First-principles data

* monoclinic LiAsSe2 (110) surface (C2/m, no. 12), film thickness 16.3 Å: HSE06+D3(BJ) calculated bandgap 0.47 eV; vs observed: bulk LiAsSe2 (Cc): band gap = 1.06 eV (powder)
* In4TeSeS2 (Cm), sheet, 2 layers: PBE0@PBE calculated minimum direct band gap 2.415 eV
* 2H-MoS2, I incorporated on the S sublattice, biaxial ε_∥ = +1% on (0001), doping level 1/16: LDA (remark: doubtful: it includes the strain energy of another functional's geometry) ΔE_sub 1.73 eV
* FeSi-type CrSi (001) surface, film thickness 6.9 Å: GGA-PBE (remark: doubtful) surface energy 2.11 J/m^2
* bcc Ta (111) surface, film thickness 6.6 Å: GGA-PBEsol average nearest-neighbor distance 2.676 Å, film thickness (nucleus to nucleus) 5.062 Å, shortest interatomic distance 2.531 Å
* tetragonal ordered AlSb0.5As0.5 (P4mm, no. 99), freestanding sheet, 1 ML: PBE+D3(BJ) average nearest-neighbor distance 2.604 Å, thickness between the outermost atoms 3.384 Å, a 4.066 Å
* monoclinic Ge3CSi4O16 (C2, no. 5): HSE06@PBE calculated bandgap 6.24 eV
* orthorhombic WNbGe2Si2 (010) surface (Amm2, no. 38), film thickness 9.4 Å: GGA-PBEsol DOS within ~0.2 eV of E_F 0.584 states/eV per atom
* rhombohedral TiMg2GeO6 (R3, no. 146), neutral O vacancy (site 1 of 2), 40 atoms per supercell, pure elements as reference: MACE-MPA-0 (machine-learned potential) formation energy 4.64 eV
* Ge2SiN4 (Cc), neutral Ge-on-Si antisite, 28-atom cell, from the pure elements: MACE-MPA-0+D3(BJ) (machine-learned potential) formation energy 2.31 eV
* orthorhombic ordered NbAs0.5P0.5 (Imm2, no. 44): GGA-PBE (remark: doubtful: it includes the strain energy of another functional's geometry) heat of formation -0.83 eV per atom
* tetragonal CoFeTi2 (P4/mmm, no. 123): GGA-PBE DOS within ~0.4 eV of E_F 0.715 states/eV per atom, spin polarization around the Fermi energy 37.74 %, maximum site-projected spin moment 0.861 μB
* tetragonal Ni2HfSi2 (100) surface (I4/mmm, no. 139), film thickness 7.5 Å: GGA-PBEsol DOS within ~0.2 eV of E_F 0.827 states/eV per atom
* orthorhombic WHfO4 (100) surface (Cmmm, no. 65), film thickness 13.5 Å: LDA DOS within ~0.2 eV of E_F 0.370 states/eV per atom
* monoclinic Ta2O5 (001) surface (C2/m, no. 12), film thickness 3.4 Å: HSE06@PBE calculated bandgap 2.82 eV; vs observed: bulk Ta2O5 (phase not stated): band gap = 4.2 eV (300 K)
* rhombohedral ordered LiTa0.5Nb0.5O3 (R3, no. 146): GGA-PBE bulk modulus 115 GPa
* tetragonal PbAu2 (I41/amd, no. 141): GGA-PBEsol VRH shear modulus G 23.84 GPa, Young's modulus E in the Hill approximation 66.54 GPa, C11 138.2 GPa, C12 84.81 GPa, C13 95.48 GPa, C33 129.7 GPa
* trigonal C5Si3 (P3m1, no. 156): GGA-PBE calculated bandgap 1.17 eV
* tetragonal YLaSi (I4/mmm, no. 139): optB88-vdW DOS within ~0.2 eV of E_F 1.279 states/eV per atom
* η-Ni3Ti (0001) surface, film thickness 10.4 Å: GGA-PBE electron work function 5.01 eV
* triclinic ordered InP0.5As0.5 (P1, no. 1): r²SCAN electron effective mass 0.04 m_e
* La, (0001) film, about 12 Å thick, with Sm for the outermost La: GGA-PBEsol DOS within ~0.2 eV of E_F 4.995 states/eV per atom, spin polarization around the Fermi energy 78.02 %, maximum site-projected spin moment 5.802 μB
* cubic CaB6 (110) surface (Pm-3m, no. 221), film thickness 8.8 Å: r²SCAN electron work function 5.16 eV; vs observed: CaB6 (Pm-3m): work function = 2.86 eV (Richardson constant 2.6 A/cm2K2)
* cubic PtRbCsCl6 (F-43m, no. 216): GGA-PBEsol volume per atom 28.2 Å^3/atom